Calculated properties

1. ZnP2 (P41212), (001) surface, 4.6 Å film: HSE06@PBE theoretical minimum direct band gap 2.626 eV [experimental value: bulk ZnP2 (P43212): smallest direct gap = 2.46 eV (at an unstated temperature)]
2. 3R-WS2, two-dimensional structure, 1 monolayer: PBEsol theoretical minimum direct band gap 1.879 eV [experimental value: bulk WS2 (3R, R3m): smallest direct gap = 2.06 eV (77 K, A exciton transition energy, exciton binding not added)]
3. cristobalite SiO2(100) (No. 92), film thickness 10.1 Å: PBE0@PBE theoretical minimum direct band gap 5.143 eV [experimental value: bulk SiO2 (P42/mnm): optical gap = 8.75 eV (single crystal, 290 K, optical absorption threshold)]
4. ordered Cd0.5Zn0.5S(11-20) (No. 156), film thickness 7.9 Å: HSE03 theoretical minimum direct band gap 3.091 eV
5. ordered InTe0.5Se0.5 (No. 12), two-dimensional structure, 2-layer: HSE06@PBE theoretical minimum direct band gap 1.593 eV
6. zinc-blende ZnS(110), film thickness 7.6 Å: PBE0@PBE theoretical minimum direct band gap 4.417 eV [experimental value: bulk ZnS (β, zincblende, F-43m): band gap = 3.84 eV]
7. In2ScAlN4 (Cm): HSEsol theoretical minimum direct band gap 2.102 eV
8. B1 YN: HSE06@PBE theoretical minimum direct band gap 1.718 eV [experimental value: smallest direct gap = 1.45 eV (powder, optical absorption edge)]
9. Bi1 Sb1 Se2 Te1 (No. 160), two-dimensional structure, 2-layer: HSE06@PBE theoretical minimum direct band gap 0.961 eV [experimental value: bulk Bi1 Sb1 Se2 Te1 (tetradymite solid solution, R-3m): band gap = 0.3 eV (77 K, scanning tunneling spectroscopy)]
10. ordered Hf0.5Zr0.5Se2 (No. 11), two-dimensional structure, 2-layer: PBE+D3(BJ) theoretical minimum direct band gap 0.309 eV
11. ordered SnS0.5Se0.5(11-20) (No. 166), film thickness 8.4 Å: HSE06 theoretical minimum direct band gap 1.559 eV
12. wurtzite CdS: PBE0@PBE theoretical minimum direct band gap 2.849 eV [experimental value: band gap = 2.42 eV (wurtzite, at Γ)]